Simulation summary

BaCaTi2O6 in P4/mmm, +3% biaxial strain in the (001) plane | DFT (r2SCAN) | calculated smallest direct gap: 2.409 eV
Ge4 S1 Se1 Te2 in Pm | GW (G₀W₀@PBE) | calculated smallest direct gap: 0.843 eV
cubic PbHfO3 in Pm-3m | PBE+U | calculated smallest direct gap: 2.467 eV [observed: PbHfO3 (perovskite, Pbam): band gap = 3.4 eV (optical measurement)]
ZrSi4GeN8 in I-4 | DFT (r2SCAN) | calculated smallest direct gap: 2.945 eV
Cs2RbAsBr6 in Fm-3m, +1.5% biaxial strain in the (001) plane | HSE06@PBE | calculated smallest direct gap: 3.704 eV
MgTiO3 in I4/mcm, at 4 GPa | DFT (LDA) | calculated smallest direct gap: 2.198 eV [observed: MgTiO3 (R-3) at ambient pressure: band gap = 3.7 eV (298 K)]
Ge1 S1 Se1 Sn1 in Pmn2_1 | DFT-PBE | calculated smallest direct gap: 1.097 eV
Al2 As1 Sb1 in P3m1 | DFT (LDA) | calculated smallest direct gap: 0.483 eV